Simulation summary

Within r2SCAN meta-GGA, the (11-20) surface of CdZnTe2 [P3m1] (8.8 Å film) is found to have an E_vac − E_VBM of 5.6 eV.
rhombohedral La2ScAlO6 [R-3] was studied in GGA-PBE, where its one-third of the trace of the high-frequency dielectric tensor equals 4.913, its long-wavelength index of refraction (isotropic average) equals 2.216 and its double refraction (n_e − n_o) equals -0.072.
orthorhombic Ag2Co2AlGaO6 [Pmm2] was studied in r2SCAN meta-GGA (remark: not the ground state; doubtful: it includes the strain energy of another functional's geometry), where its E_mix (ref. AgCoGaO3 and AgCoAlO3, both Pmn21) equals -2.001 meV/atom.
Within PBE+D3(BJ), a two-dimensional structure of monoclinic WMo3SeTe7 [Pm] (thickness of 2 layers) (remark: doubtful) is found to have a work function of 4.5 eV.
Within WC, a neutral vacant O site (Va_O) (next to 4 Mg and 2 Zn) in tetragonal ordered Mg0.5Zn0.5O [P4/mmm] (32-atom cell, chemical potentials of the pure elements) (remark: doubtful: it includes the strain energy of another functional's geometry) is found to have a ΔE_f of 6.1 eV.
Within r2SCAN meta-GGA, a (1 1 0)-oriented surface of tetragonal Hf3C2N [I4/mmm] (4.6-Å-thick slab) is found to have a mean density of states in a window of roughly ±0.2 eV centred on E_F of 0.247 states/eV per atom.
Within MACE-MPA-0 (machine-learned potential), face-centered tetragonal In (remark: doubtful) is found to have a mean atomic volume of 27 A^3/atom. In experiments on it, the volume is 25.49 Å³/atom (diffraction).
Within r2SCAN meta-GGA, orthorhombic FeS2 is found to have a calculated band gap E_g of 1.3 eV.
tetragonal CoNiPt2 [I4/mmm] was studied in MACE-MPA-0 (machine-learned potential), where its ΔH_f equals -0.1 eV per atom.
The (10-10) surface of CrTaC2 [R-3m] (3.6 Å film) was studied in GGA-PBEsol, where its mean distance to the closest neighbouring atom equals 2.019 Å, its distance between the top and bottom atomic planes of the slab equals 2.168 Å and its minimum distance between any two atoms equals 1.950 Å.
Within GGA-PBEsol, tetragonal RuCoAl2 [P4/mmm] is found to have a mean density of states in a window of roughly ±0.4 eV centred on E_F of 0.578 states/eV per atom.
Within SevenNet-l3i5 (machine-learned potential), a (0 1 0)-oriented surface of orthorhombic FeNiB2 [Pmn2_1] (10.1-Å-thick slab) is found to have a surface energy per unit area of 1.9 J/m².
A (11-20)-oriented surface of trigonal AlB3N4 [P3m1] (5.4-Å-thick slab) was studied in revPBE+D3(BJ), where its calculated band gap E_g equals 2.5 eV.
Within GGA-PBEsol, P substituting for Si (site 2 of 4) in TiSi4C5 [R3m] (1 in 16) is found to have a substitutional energy of 0.9 eV.
A (0001)-oriented surface of hexagonal close-packed Pd (13.7-Å-thick slab) was studied in GGA-PBEsol, where its mean distance to the closest neighbouring atom equals 2.719 Å, its distance between the top and bottom atomic planes of the slab equals 11.37 Å and its minimum distance between any two atoms equals 2.719 Å.
Li3N [P6/mmm] was studied in optB88-vdW, where its conduction-band effective mass equals 0.33 mₑ.
A neutral vacant O site (Va_O) (next to 2 Al and 1 Ge) in monoclinic Ga2Al2GeO8 [C2/m] (26-atom cell, chemical potentials of the pure elements) was studied in r2SCAN+D3(BJ)-ATM (remark: doubtful: it includes the strain energy of another functional's geometry), where its ΔE_f equals 5.9 eV.
Within r2SCAN meta-GGA, As incorporated on the Si sublattice (As_Si) (site 1 of 4) in monoclinic ZrTiPd2Si4 [Pm] (site fraction 1/16) is found to have a lattice constant a of 4.948 Å, a lattice constant b of 3.548 Å, a c-axis length of 7.222 Å, a mean dopant–neighbour distance over the 8 closest atoms of 2.665 Å and a relative change in volume per atom of 0.661 %.
A sheet of FeS [P4/nmm] (1 layer) was studied in GGA-PBE, where its mean density of states in a window of roughly ±0.2 eV centred on E_F equals 0.516 states/eV per atom.
A (0 1 0)-oriented surface of orthorhombic Cd2ZnSeTe2 [Imm2] (6.6-Å-thick slab) was studied in r2SCAN meta-GGA, where its E_vac − E_VBM equals 5.4 eV.
Within DFT-LDA, a neutral vacant Si site (Va_Si) (site 5 of 9) in monoclinic ordered Ge0.5Si4.5C2 [Cm] (42-atom cell, chemical potentials of the pure elements) (remark: doubtful: it includes the strain energy of another functional's geometry) is found to have a ΔE_f of 2.2 eV.
Within PBE0@PBE, tetragonal KLiZnS2 [I-4m2] is found to have a calculated band gap E_g of 4.4 eV.
A (11-20)-oriented surface of rhombohedral Ga2CS [R3m] (7.0-Å-thick slab) was studied in PBE+D3(BJ), where its electron affinity equals 4.3 eV.
S incorporated on the N sublattice (S_N) in trigonal HfWCN [P3m1] (25% S-doped) was studied in GGA-PBEsol, where its mean density of states in a window of roughly ±0.4 eV centred on E_F equals 0.348 states/eV per atom.